Simulation summary

Q: What does LDA give for tetragonal LiYF4 (remark: doubtful: it includes the strain energy of another functional's geometry)?
A: The E_form is -4.0 eV per atom.

Task: estimate the LDA result for Ca2MnBiO6 [C2/m] (remark: not the ground state; doubtful: it includes the strain energy of another functional's geometry).
Answer: E_form -2.2 eV per atom

Task: estimate the SOGGA result for Fe9S8 [Fm-3m] (remark: doubtful: it includes the strain energy of another functional's geometry).
Answer: E_form -0.5 eV per atom

Q: What does r2SCAN+rVV10 give for BeCdSn2As4 [I-4] (remark: doubtful: it includes the strain energy of another functional's geometry)?
A: The E_form is -0.2 eV per atom.

Q: What does HSE06 give for MgCd3Te2Se2 [Cmm2]?
A: The E_form is -0.8 eV per atom.

Task: estimate the r2SCAN result for MgZnSSe [R3m].
Answer: E_form -1.2 eV per atom

Q: What does MACE-MPA-0 (machine-learned potential) give for AlInBi4Se8 [P2/m]?
A: The E_form is -0.4 eV per atom.

Task: estimate the SevenNet-l3i5 (machine-learned potential) result for In4SbAs3Sn4S4 [R3m].
Answer: E_form -0.2 eV per atom

Q: What does HSE06 give for HfMnO4 [P2/c] (remark: not the ground state)?
A: The E_form is -2.6 eV per atom.

Q: What does N12 give for Sn2Si3Ge2C [Pm]?
A: The E_form is 0.3 eV per atom.

Task: estimate the HSE06 result for Ca4Ag2AuBi [R-3m].
Answer: E_form -0.6 eV per atom

Task: estimate the PET-MAD-S 1.6 (machine-learned potential) result for Sr2Pd2SiGe5 [Amm2].
Answer: E_form -0.6 eV per atom

Task: estimate the PET-OMat-S (machine-learned potential) result for CuInS2 [Pnma].
Answer: E_form -0.4 eV per atom
In the lab, CuInS2 (I-42d) shows a formation enthalpy of -221.7 kJ/mol.

Q: What does HSE06 give for CoRhF6 [R-3] (remark: doubtful: it includes the strain energy of another functional's geometry)?
A: The E_form is -2.0 eV per atom.

Task: estimate the HSE06 result for MgZr2Au3 [P4/mmm] (remark: doubtful: it includes the strain energy of another functional's geometry).
Answer: E_form -0.5 eV per atom

Q: What does rVV10 give for V4Se7S [P3m1]?
A: The E_form is -0.7 eV per atom.

Q: What does HSE06 give for Zr2MoB6 [P6/mmm] (remark: doubtful: it includes the strain energy of another functional's geometry)?
A: The E_form is -0.8 eV per atom.

Q: What does vdW-DF3-opt2 give for Rh2Sn [Pnma] (remark: doubtful: it includes the strain energy of another functional's geometry)?
A: The E_form is -0.3 eV per atom.

Task: estimate the r2SCAN result for RbLiSnBr6 [P312].
Answer: E_form -1.4 eV per atom

Task: estimate the MS-B86bl result for a sheet of Zr3TaSe7Te [Cm] (1L) (remark: doubtful: it includes the strain energy of another functional's geometry).
Answer: E_form -1.1 eV per atom

Task: estimate the PBEsol result for HfZrTa2Si2 [I4mm].
Answer: E_form -0.7 eV per atom

Q: What does HSE06 give for BaSr2RuSb2O6 [P3m1] (remark: doubtful: it includes the strain energy of another functional's geometry)?
A: The E_form is -1.7 eV per atom.

Task: estimate the OFR2 result for Mg2VO4 [Fd-3m] (remark: doubtful: it includes the strain energy of another functional's geometry).
Answer: E_form -2.6 eV per atom

Q: What does LDA give for HfGeN2O [Cc] (remark: doubtful: it includes the strain energy of another functional's geometry)?
A: The E_form is -1.6 eV per atom.